Computed values

DFT-PBEsol gives CuFeSe2 (P-42m) (+3% biaxial strain in the (001) plane) an a-axis lattice constant of 5.507 Å, a cell length c of 5.198 Å, a calculated density of 5.843 g/cm³, an average nearest-neighbor distance of 2.382 Å, a shortest bond length from Cu to its first coordination sphere of 2.417 Å and a longest Cu–X distance (X = first-shell neighbor) of 2.753 Å. Measurements on unstrained CuFeSe2 (eskebornite, Pm-3m) find a density of 5.44 g/cm³ (calculated from X-ray cell). DFT-HSE06 gives beta-MoSi2 a theoretical E_g (direct) of 1.110 eV. GFN1-xTB (tight binding) gives GeBi2Te4 (I-4m2) a V/N of 29.2 Å3/atom. In experiments on GeBi2Te4 (R-3m), the volume is 29.61 Å³/atom (diffraction). DFT-PBEsol predicts that Sn3SSe2 (Fmmm) has an a-axis lattice constant of 5.889 Å, a lattice parameter b of 5.891 Å, a cell length c of 17.67 Å, a calculated density of 5.918 g/cm³ and an average nearest-neighbor distance of 2.911 Å. DFT-PBEsol predicts that ordered W0.5Mo0.5VO5 (P-4) (-1% uniaxial strain along [100]) (remark: doubtful: the k-mesh, or the interpolation on it, may be too coarse) has a total magnetic moment per atom of 0.13 Bohr magnetons per atom. MEAM (force field) predicts that TiCo (Pm-3m) (-0.75% biaxial strain in the (001) plane) has a V/N of 12.4 Å3/atom. DFT (LDA) predicts that CoNi4Si10 (R-3m) (-1% uniaxial strain along [0001]) has a V/N of 12.4 Å3/atom. DFT (LDA) predicts that ordered GaAl0.5In0.5NAs (P3m1) has a DOS within ~0.2 eV of E_F of 0.193 states/eV per atom.